* A7 Sb, under an applied pressure of 0.5 GPa: GGA-PBE (remark: doubtful) electronic DOS in a window of about ±0.2 eV centered on the Fermi energy 0.066 states/eV per atom
* α-BeSO4: HSE06@PBE calculated band gap E_g 9.02 eV
* Mo2AsP (P-6m2): GGA-PBE volume 15.4 Å^3/atom
* KInTe2 (I4/mcm): PBE0@PBE calculated band gap E_g 2.32 eV
* TaTiCo6 (P-6m2): PET-OMat-S (machine-learned potential) lowest q = 0 optical phonon frequency ν_opt (minus sign if imaginary) 100.2 cm⁻¹
* tetragonal LiInO2, +1% (001) biaxial strain: PBE+D3 (remark: doubtful) orientationally averaged effective hole mass (harmonic average) 1.391 m₀
* NbIr3 (Pm-3m): GGA-PBEsol lowest q = 0 optical phonon frequency ν_opt (minus sign if imaginary) 139.6 cm⁻¹, e-ph coupling constant 0.216, electronic MFP λ_e (T = 300 K) 19.13 nm
* HfWC (P3m1): GGA-PBEsol bulk modulus B_0 248 GPa
* zinc-blende BeS, under uniaxial strain of +3% in the [111] direction, other dimensions fixed: GW (G₀W₀@PBE) calculated band gap E_g 4.39 eV; vs experiment: unstrained BeS (F-43m): band gap 5.5 eV
* CsBiSe2 (R-3m): HSE06 hybrid DFT calculated minimum direct band gap 2.026 eV
* zinc-blende InP (F-43m), -2.4% uniaxial strain along [111]: GGA-PBEsol VRH Poisson's ratio 0.302, longitudinal sound velocity v_l (polycrystalline) 4.836 km/s, S-wave velocity of the polycrystalline material 2.574 km/s, Debye temperature derived from elastic moduli 292.4 K; vs experiment: InP (zincblende, F-43m): Poisson's ratio 0.37 (single crystal, 300 K, stress and strain within (111) plane, derived from measured elastic constants, ultrasound velocity); unstrained InP (F-43m): transverse speed of sound 3.08 km/s; unstrained InP (zincblende, F-43m): longitudinal speed of sound 5.13 km/s (300 K), Debye temperature 321 K (0 K)
* NaZnSb (P4/nmm), +2% (001) biaxial strain: GGA-PBEsol unit-cell parameter a 4.482 Å, unit cell dimension c 7.287 Å, theoretical density 4.767 g/cc, nearest-neighbor distance averaged over all atoms 2.908 Å, smallest first-neighbour distance of zinc 2.761 Å, d_max from Zn to its first coordination shell 2.761 Å; vs experiment: unstrained NaZnSb (tetragonal PbClF (Cu2Sb) type, P4/nmm): a = 4.42, c = 7.478 Å (single crystal, 173 K, single-crystal X-ray diffraction)
* HfMoN (P3m1): r2SCAN meta-GGA bulk modulus B_0 237 GPa
* ZB GaAs: GGA-PBEsol VRH Poisson's ratio 0.244, H_V (empirical estimate) 6.487 GPa, longitudinal sound velocity v_l (polycrystalline) 4.901 km/s, S-wave velocity of the polycrystalline material 2.850 km/s, Debye temperature derived from elastic moduli 332.5 K; vs experiment: Poisson's ratio 0.25, Knoop hardness 731 kgf/mm² (298 K), longitudinal speed of sound 5.24 km/s, transverse speed of sound 3.35 km/s (300 K), Debye temperature 360 K (300 K)
* zinc-blende AlAs, -0.8% (110) biaxial strain: GGA-PBEsol bulk modulus B_0 75 GPa; vs experiment: unstrained AlAs (zincblende, F-43m): bulk modulus 77 GPa
* GaAlPSb (Pmm2), -3.6% [010] uniaxial strain: PBEsol on HSE06 bands + spin-orbit coupling spherically averaged electron mobility μ_n (300 K) 1590 cm²/Vs, electron mobility along the stress direction at 300 K 1064 cm²/Vs, average μ_e perpendicular to the stress direction at T = 300 K 1853 cm²/Vs, 300 K hole mobility μ_p, avg. over crystal directions 620.6 cm²/Vs, μ_p (∥ stress, 300 K) 1298 cm²/Vs
* KTaO3 (Pm-3m), under an applied pressure of 5 GPa: GGA-PBEsol lowest q = 0 optical phonon frequency ν_opt (minus sign if imaginary) 115.4 cm⁻¹
* TaNbC2 (P-3m1): DFT-LDA volume 11.3 Å^3/atom
* 2H-AlN: GGA-PBEsol unit-cell parameter a 3.114 Å, unit cell dimension c 4.988 Å, theoretical density 3.249 g/cc, nearest-neighbor distance averaged over all atoms 1.892 Å; vs experiment: a = 3.112 Å (wurtzite, 300 K), density 3.26 g/cm³ (point group 6mm)
* elpasolite Cs2AgBiCl6: MS2 orientationally averaged effective hole mass (harmonic average) 0.432 m₀
* Nb2ZrC (P63/mmc), on the lattice of Nb2InC: GGA-PBE electronic DOS in a window of about ±0.2 eV centered on the Fermi energy 1.042 states/eV per atom
* chalcopyrite CuGaSe2: PBEsol+D3 calculated band gap E_g 0.31 eV; vs experiment: band gap 1.7 eV (chalcopyrite, direct)
* rhombohedral Bi (R-3m), under an applied pressure of 4 GPa: GGA-PBEsol ΔV/V_0 -7.737 %
* α-Zr (P63/mmc), under an applied pressure of 6 GPa: r2SCAN meta-GGA room-temperature resistivity 41.3 μΩ-cm; vs experiment: Zr (α, P63/mmc) at ambient pressure: resistivity 41 μΩ cm (293 K)